Simulation summary

Task: estimate the HSE06 result for CaFeO3 [P21/c].
Answer: mean atomic volume 10.6 Å³ per atom

Task: estimate the r²SCAN result for BiSb3 [No. 166].
Answer: shear modulus μ 21 GPa and Young's modulus of elasticity 51 GPa

Q: What does r²SCAN give for W5Mo4Re3C12 [No. 38]?
A: The shear modulus μ is 297 GPa and the Young's modulus of elasticity is 715 GPa.

Task: estimate the r2SCAN+rVV10 result for Mg4PdPtAg2 [P4/mmm].
Answer: mean atomic volume 16.5 Å³ per atom

Q: What does r2SCAN+rVV10 give for BeGa2GeN4 [No. 121]?
A: The magnetic moment is 0.00 μ_B/atom.

Q: What does r2SCAN+rVV10 give for the (100) surface of Pt4Zn3Ga [Pmmm]?
A: The surface energy is 1.74 J m-2.

Q: What does Boltzmann equation in r2SCAN+U give for V2SiO5 [No. 70] (remark: without scattering by spins)?
A: The κL,max/κL,min (r2SCAN+U, 300 K) is 2.5, the lattice thermal conductivity along the least conductive direction at room temperature (r2SCAN+U) is 6.87 W/m-K and the r2SCAN+U BTE lattice thermal conductivity κ_lat at room temperature, averaged over x, y and z is 13.20 W/m-K.

Q: What does HSE06 give for AlB3N4 [P-43m]?
A: The calculated band gap Eg is 4.95 eV.

Q: What does r²SCAN give for Mg2Hf3Ge3 [No. 193]?
A: The bulk elastic modulus is 110 GPa.

Task: estimate the r2SCAN+rVV10 result for In3Al2BiSb4 [No. 160].
Answer: volumetric mass density 5.52 g/cm3, formation energy ΔEcp relative to the most competing phases 34 meV per atom and cohesive energy 3.07 eV atom⁻¹

Q: What does r2SCAN+rVV10 give for the (01-1) surface of (C2H6)(CH4)(HCl)2(PBrF2) [P1] (remark: perhaps lowered by a distortion)?
A: The surface energy is 0.07 J m-2.

Task: estimate the Meep, on r2SCAN result for Ca4In2O [No. 141].
Answer: image contrast of the mask's dense lines 94.9 % and best focus (BF) difference between two pitches on the photomask 13.4 nm

Task: estimate the r²SCAN result for TbAlB4 [P6/mmm].
Answer: volumetric mass density 6.25 g/cm3, formation energy ΔEcp relative to the most competing phases 240 meV per atom and total density of states (TDOS) at EF 0.24 per eV per atom

Q: What does phonons at Γ and the response to a field (r2SCAN+rVV10) give for Mg6As3P [Ia-3]?
A: The ε_static as supplied to AMSET is 11.4 and the effective POP energy is 40 meV.

Q: What does PBEsol give for ThNi2Si2 [I4/mmm]?
A: The heat of formation is -0.91 eV atom⁻¹.

Task: estimate the r²SCAN result for Sr6GeN2Se(0 0 1) [No. 31].
Answer: surface energy 0.65 J m-2

Task: estimate the r2SCAN+D4 result for SbTe2 [No. 164].
Answer: calculated band gap Eg 0.00 eV

Task: estimate the r2SCAN+U result for CmVO4 [No. 14].
Answer: mean atomic volume 13.2 Å³ per atom

Task: estimate the BSE on r2SCAN result for NF3 [No. 217].
Answer: linear dichroism in F K-edge XAS 0.00 Mb and energy of the first F K-edge peak below the conduction band minimum (BSE) 9.1 eV

Q: What does HSE06+D3 give for SO2 [No. 41]?
A: The mean atomic volume is 18.1 Å³ per atom.
In experiments on it, the volume is 18.45 Å³/atom (143 K, diffraction).

Task: estimate the r2SCAN+rVV10 result for CsBiSb [No. 12].
Answer: mean atomic volume 44.2 Å³ per atom

Task: estimate the r2SCAN+U result for Fe2Al2Sb2O9 [No. 55].
Answer: max. atomic moment 3.73 μ_B, μ_0M_s 0.00 T and energy change from FM to the most stable non-FM ordering -130 meV per magnetic atom

Q: What does r2SCAN+U give for Sr6Cu2O9 [No. 128]?
A: The calculated band gap Eg is 1.69 eV.

Q: What does r2SCAN+rVV10 give for SbS2 [P21/c] (remark: without LO-TO splitting)?
A: The highest optical phonon frequency at Γ is 453 cm-1.

Q: What does r2SCAN+rVV10 give for KPbBi [Pnma]?
A: The bulk elastic modulus is 14 GPa.

Q: What does DD-r2SCANH with spin-orbit coupling give for Ba4Mg2B3C9O15N9 [No. 146]?
A: The calculated band gap Eg is 7.43 eV.

Q: What does strained cells' levels (r2SCAN, without spin-orbit coupling) give for La3BiO7 [No. 63] (temperature: 900, bands: hse06, carriers: electrons, doping: 19)?
A: The electron deformation potential is 3.7 eV.

Task: estimate the PBEsol result for YCoNiSi2 [I-4m2].
Answer: heat of formation -0.89 eV atom⁻¹

Task: estimate the AMSET without the carriers' screening of phonons (r2SCAN's bands fitted to HSE06's, with spin-orbit coupling) result for LiZr2Ir2CuSn2 [No. 160] (temperature: 600, bands: hse06, carriers: holes, doping: 19).
Answer: μh (AMSET, 600 K) 18 cm2/V·s, AMSET hole mobility along the second-best axis at 600 K 18 cm2/V·s, polar optical phonon (POP) fraction of intrinsic hole scattering at 600 K 93 %, Fröhlich scattering rate for holes in the pristine material at 600 K 96.6 per ps, μp from AMSET at 600 K and 10¹⁹ holes/cm³ 17 cm2/V·s and p-type conductivity at p = 10¹⁹ cm⁻³ and 600 K (AMSET) 27 S/cm

Task: estimate the r²SCAN result for ZrCuAl4 [No. 139].
Answer: volumetric mass density 4.64 g/cm3, formation energy ΔEcp relative to the most competing phases 19 meV per atom, cohesive energy 4.41 eV atom⁻¹ and total density of states (TDOS) at EF 0.29 per eV per atom

Task: estimate the strained cells' stresses (r2SCAN) result for ZnAu2O4 [No. 12] (temperature: 900, bands: hse06, carriers: electrons, doping: 19).
Answer: longitudinal modulus CL as entered in AMSET 203 GPa

Task: estimate the rev-vdW-DF2 result for Rb3KSr3Bi(CO3)4SF3 [No. 25].
Answer: heat of formation -2.23 eV atom⁻¹